In the lab, undoped ZrSiO4 (body-centred tetragonal, I41/amd) shows a band gap of 6.5 eV (approximate). At the LDA level, Pd substituting for Si in ZrSiO4 (space group I41/amd) (1 in 6) shows a calculated widest gap in the density of states around E_F of 2.297 eV and a calculated E_LUMO − E_HOMO of 0.741 eV.

According to LDA, C15b MgYNi4 has an electronic DOS in a window of about ±0.4 eV centered on the Fermi energy of 0.872 states/eV per atom.

According to optB88-vdW, HfNbSn2S8 (space group P3m1) has an electronic DOS in a window of about ±0.4 eV centered on the Fermi energy of 0.208 states/eV per atom.

At the TPSSh level, a neutral Se antisite on the Te site (site 1 of 3) in Hg6SSe2Te3 (space group P1) (supercell of 36 atoms) (remark: doubtful) shows a calculated widest gap in the density of states around E_F of 0.275 eV and a calculated E_LUMO − E_HOMO of 0.275 eV.

According to PET-MAD-S 1.6 (machine-learned potential), TlLaIn2Cl6 (space group R3) has a volume per atom of 34.4 Å^3/atom.

According to PBEsol+DMFT, the (001) facet of Tl2RuCl2Br4 (space group C2/m) (t_film = 5.8 Å) has a maximum long-time d-shell magnetic moment in the paramagnetic phase of 1.720 μ_B and a maximum equal-time d-shell moment of 2.119 μ_B.

According to HSE06, a neutral In interstitial in ordered Hf4.5Ti0.5In (space group P4/mmm) (24-atom simulation cell, with respect to the elemental phases) (remark: doubtful: it includes the strain energy of another functional's geometry) has a defect formation enthalpy ΔH_f of 2.97 eV.

According to HSE06, the (110) surface of MgAuIn (space group F-43m) (6.8 Å film) (remark: doubtful: it includes the strain energy of another functional's geometry) has a surface formation energy of 0.84 J m⁻².

According to HSE06, Ga4Al2N3As2P (space group R3) (remark: doubtful: it includes the strain energy of another functional's geometry) has a formation energy per atom of -0.36 eV per atom.

According to r2SCAN+SOC, Ce substituting for La in La2Ni2GeAs (space group P-6m2) (1 in 8) has an electronic DOS in a window of about ±0.4 eV centered on the Fermi energy of 0.861 states/eV per atom.

According to HSEsol, a neutral C interstitial in Zr8Ga4CN3 (space group P-3m1) (supercell of 48 atoms) has an electronic DOS in a window of about ±0.4 eV centered on the Fermi energy of 0.317 states/eV per atom.

At the PBEsol level, Ge incorporated on the Sb sublattice in La3SbO3 (space group P-1) (substituted fraction x = 1/4) (remark: doubtful) shows a total magnetization of the cell of 0.331 μ_B and a maximum atom-resolved spin moment of 0.104 μ_B.

When Cu3SbS4 (I-42m) is measured, the formation enthalpy is -248 kJ/mol (powder, 298 K, EMF). According to PET-OMAD-S (machine-learned potential), enargite-type Cu3SbS4 has a formation energy per atom of -0.26 eV per atom.

At the r2SCAN+SOC level, BeZn8Te9 (space group R3m) (far configuration) (remark: doubtful: it includes the strain energy of another functional's geometry) shows a pairwise interaction energy ΔE_int (positive = repulsive) of -0.049 eV.

According to rVV10, a neutral S vacancy (site 6 of 8) in Zr2WMoS8 (space group Pm) (24-atom simulation cell, with respect to the elemental phases) has a defect formation enthalpy ΔH_f of 2.27 eV.

At the r2SCAN+rVV10 level, As incorporated on the Sn sublattice in Sn2TiO4 (space group P4_2/mbc) (substituted fraction x = 1/8) (remark: doubtful) shows a maximum atom-resolved spin moment of 0.277 μ_B.

According to r2SCAN, the (001) surface of TaW3Mo8 (space group Immm) (9.4 Å film) has a mean nearest-neighbour distance of 2.603 Å, a film thickness (nucleus to nucleus) of 7.698 Å and a closest atom–atom distance of 2.461 Å.

At the r2SCAN level, a neutral Ga vacancy in ScInGa2N4 (space group C2/m) (supercell of 32 atoms) (remark: doubtful: the moment doesn't fit the electron count, so bands are partly filled on this k-mesh) shows a total magnetization of the cell of 2.841 μ_B and a maximum atom-resolved spin moment of 0.363 μ_B.

At the r2SCAN+rVV10 level, Lu5SbTeO12 (space group P1) (remark: doubtful: it includes the strain energy of another functional's geometry) shows a mixing enthalpy with respect to R-3 Sb6TeO12 and R-3 Lu6TeO12 of 22.68 meV/atom.

At the PBEsol level, the (11-20) facet of eta-Ti3N2 (t_film = 7.5 Å) shows a surface formation energy of 2.88 J m⁻².

According to PBEsol, the (10-10) facet of Be3ZnCd2Se3Te3 (space group P31m) (t_film = 12.2 Å) has a surface formation energy of 0.34 J m⁻².

At the PET-MAD-S 1.6 (machine-learned potential) level, CsKMg2SbAs (space group Imm2) shows a G_H of 14.40 GPa, a VRH Young's modulus of 34.73 GPa, a largest normal-mode wavenumber at the simulation cell's Brillouin-zone center of 300.7 cm⁻¹, a mixing enthalpy with respect to P4mm CsKMg2Sb2 and P4mm CsKMg2As2 of 9.065 meV/atom, a Hill-averaged Poisson ratio of 0.206 and an isotropic aggregate V_P of 3.294 km/s.

According to HSE06, a neutral In antisite on the Nb site in Mg2NbRh4In (space group P4/mmm) (32-atom simulation cell, with respect to the elemental phases) (remark: doubtful: it includes the strain energy of another functional's geometry) has a defect formation enthalpy ΔH_f of -0.33 eV.

At the PBEsol level, the (110) facet of Hf2TaAu (space group P4/mmm) (t_film = 11.8 Å) shows an electron work function of 4.29 eV.

According to r2SCAN, ordered K0.25Li1.75O (space group P-43m) has a volume per atom of 9.9 Å^3/atom.

At the LDA level, the (110) facet of Ru2Al3 (space group I4/mmm) (t_film = 4.3 Å) shows an electron work function of 4.88 eV.

At the PBEsol level, Hf2Pt2GaBi (space group I-42d) shows a CBM effective mass of 0.69 m_e.

At the r2SCAN level, Ga incorporated on the Ge sublattice (site 12 of 13) in SnGe13 (space group P1) (substituted fraction x = 1/26) shows a substitution energy E_sub of 0.07 eV.

At the PET-OMAD-S (machine-learned potential) level, Y2PtAs2 (space group P6_3mc) shows a min. optical phonon freq. at Γ (imag. as negative) of 40.39 cm⁻¹.

At the PBEsol+DMFT level, B incorporated on the N sublattice (next to 6 W) in V2W3C2N3 (space group P3m1) (substituted fraction x = 1/12) shows a maximum long-time d-shell magnetic moment in the paramagnetic phase of 0.108 μ_B and a maximum equal-time d-shell moment of 1.716 μ_B.

At the HSE06 level, the (100) surface of In2AlSb3 (space group Pmmn) (5.0 Å film) (remark: doubtful) shows an electronic DOS in a window of about ±0.2 eV centered on the Fermi energy of 0.244 states/eV per atom.

According to HSE06, Pb substituting for Sn in chalcopyrite ZnSnAs2 (space group I-42d) (1 in 8) has a substitution energy E_sub of 0.66 eV.